First-principles data

crystal & symmetry & system & method & remark & result & experiment \\
\hline
trigonal NbSiC2 & #156 & - & GGA-PBEsol & - & DOS near EF (about ±0.4 eV) 0.291 states/eV per atom & - \\
β-tin telluride(001) slab & - & 9.4 Å thick layer & HSEsol & - & electron affinity χ 3.81 eV & SnTe (cubic, Fm-3m): electron affinity 4.5 eV (298 K) \\
Ti2NbAl3 & P-3m1 & (10-10) surface, 15.6 Å film & GGA-PBEsol & - & average nearest-neighbor distance ⟨dNN⟩ 2.656 Å; slab thickness d between the centres of the outermost atoms 14.51 Å; minimum atomic pair distance r_min 2.598 Å & - \\
alpha-lithium metaborate & - & neutral V_{O} center (3-fold site), 32 atoms/cell & GGA-PBEsol & - & calculated largest energy gap near the Fermi level 3.554 eV; calculated energy separation between the highest filled and lowest empty states 3.554 eV & undoped LiBO2 (P21/c): optical gap 7.56 eV (vacuum-UV transmission cutoff) \\
tetragonal europium cobalt silicide (EuCo2Si2) & #139 & - & GGA-PBE & - & heat of formation -0.68 eV atom⁻¹ & - \\
BeCdSSe & R3m & (11-20) surface, 3.9 Å film & GGA-PBE & doubtful: it includes the strain energy of another functional's geometry & surface formation energy 0.21 J m-2 & - \\
rhombohedral Al7AsSb6 & #160 & neutral V_{Al} center (site 2 of 7), pure-element reservoirs, 42-atom supercell & GGA-PBEsol & doubtful: it relaxed to a cell whose proportions differ from the given one's by over 8% & formation energy E_f 3.08 eV & - \\
rhombohedral yttrium scandium indium nitride (Y2ScInN4) & #160 & - & GGA-PBE & doubtful: it includes the strain energy of another functional's geometry & heat of formation -1.23 eV atom⁻¹ & - \\
cubic K (potassium) & #229 & - & optB88-vdW & - & DOS near EF (about ±0.4 eV) 0.676 states/eV per atom; Drude plasma energy ħω_p averaged over directions 4.635 eV; (ρλ)_avg over directions 19.93 10⁻¹⁶ Ω m² & plasma energy 3.94 eV (from optical plasma edge, core polarisation neglected) \\
S phase (MgCuAl2) & - & - & GGA-PBE & - & atomic volume 16.7 Å^3/atom & volume 16.55 Å³/atom (diffraction) \\
tantalum niobium tungsten sulfide (TaNbW2S8) & - & I_{S} center (next to 1 Nb, 1 Ta and 1 W) in a sheet, sublattice concentration 1/24 & r²SCAN+SOC & - & DOS near EF (about ±0.4 eV) 0.342 states/eV per atom & - \\
vacancy-ordered double perovskite cesium hexachlorostannate(110) slab & - & 7.3 Å thick layer & GGA-PBEsol & - & surface formation energy 0.09 J m-2 & - \\
tetragonal SRO & #140 & - & r²SCAN & - & DOS near EF (about ±0.4 eV) 0.298 states/eV per atom; spin polarization near EF -76.09 %; max. atomic spin moment ms 1.428 μ_B & SrRuO3 (perovskite, Pnma): ordered moment 1.4 μB (for Ru, neutron diffraction) \\
monoclinic FeCoNi intermetallic & #10 & (001) facet, 18.2 Å thick layer & MACE-MPA-0 (machine-learned potential) & - & surface formation energy 2.30 J m-2 & - \\
monoclinic FeRu2Co3Ni6 intermetallic & #8 & - & MACE-MPA-0 (machine-learned potential) & - & atomic volume 11.6 Å^3/atom & - \\
PbIBr (lead bromide iodide) & - & ultrathin sheet & GGA-PBE & doubtful: the cell and its end members may not have kept one structure & E_mix (reference: PbI2 and PbBr2 sheets of the same type) 0.006 meV atom⁻¹ & - \\
hexagonal GaI3O9 & #173 & - & SevenNet-l3i5 (machine-learned potential) & - & heat of formation -0.63 eV atom⁻¹ & - \\
tetragonal potassium yttrium cadmium nitride (KYCdN2) & #115 & - & PW91 & - & atomic volume 22.9 Å^3/atom & - \\
In4Ga2SeS5 & - & ultrathin sheet & GGA-PBEsol & doubtful: it includes the strain energy of another functional's geometry & heat of formation -0.53 eV atom⁻¹ & - \\
InGaSb2 & P3m1 & (11-20) surface, 4.5 Å film & GGA-PBE & - & electron affinity χ 3.71 eV & - \\
tetragonal Ti2SnN3Br & #123 & neutral V_{N} center (6-fold site), 28 atoms/cell & GGA-PBEsol & - & average displacement of first-nearest-neighbor atoms away from the defect site -0.042 Å; largest host-atom relaxation distance 0.099 Å & - \\
zinc-blende BP & F-43m & neutral B interstitial, 54-atom cell & GGA-PBE & - & largest host-atom relaxation distance 0.740 Å & - \\
tetragonal hafnium titanium nitride (HfTiN2) & #123 & - & GGA-PBE & - & heat of formation -1.72 eV atom⁻¹ & - \\
delta-gallium selenide & - & ultrathin sheet, 4-layer-thick film & PBE+D3(BJ) & - & hole effective mass (harmonic mean over directions) 1.826 m_0 & - \\
cubic BaSrPrSbO6 & #216 & - & GGA-PBEsol & - & volumetric mass density 6.298 g/cm³; average nearest-neighbor distance ⟨dNN⟩ 2.230 Å; lattice parameter along the a axis 8.506 Å; Ba–neighbour distance averaged over the 12 closest atoms 3.010 Å; Sr–neighbour distance averaged over the 12 closest atoms 3.010 Å & - \\
MgZnSe2 & - & (11-20) film, about 10 Å thick & GGA-PBEsol & - & VBM depth below vacuum 5.96 eV & - \\
wurtzite ZnTe & P63mc & (11-20) surface, 8.7 Å film & HSE & - & electron affinity χ 3.05 eV & ZnTe (cubic, F-43m): electron affinity 3.53 eV (298 K) \\
tetragonal Zn4TeSe2S & #111 & - & GGA-PBEsol & - & atomic volume 22.9 Å^3/atom & - \\
AlBNSb & R3m & - & r²SCAN & - & lattice parameter along the a axis 3.411 Å; c 17.32 Å & - \\
monoclinic BaTiS3 (barium titanium sulfide) & #6 & neutral Ba_{i} center, 30 atoms/cell & GGA-PBE & doubtful & total spin magnetic moment of the cell 0.444 μ_B; max. atomic spin moment ms 0.070 μ_B & - \\
monoclinic CSi3 & #6 & neutral V_{Si} center (site 2 of 9), 24 atoms/cell & r²SCAN+rVV10 & - & DOS near EF (about ±0.4 eV) 0.170 states/eV per atom & - \\
rhombohedral yttrium scandium nitride (Y3Sc4N7) & #160 & - & r²SCAN+D3(BJ)-ATM & - & heat of formation -2.10 eV atom⁻¹ & - \\